When As2Te3 (space group C2) is calculated with r²SCAN+rVV10, the mean atomic volume is 31.6 Å³ per atom. In experiments on As2Te3 (C2/m), the volume is 28.47 Å³/atom (diffraction).
When CsGaS2-mC16 (space group C2/c) is calculated with r2SCAN, the formation energy per atom is -1.25 eV atom⁻¹.
We ran HSE06 on LaAsP4 (space group P21/m) and found that its calculated bandgap energy is 0.64 eV.
We ran r²SCAN+U on MnVO4 (space group I4_1md) and found that its bulk modulus B is 242 GPa.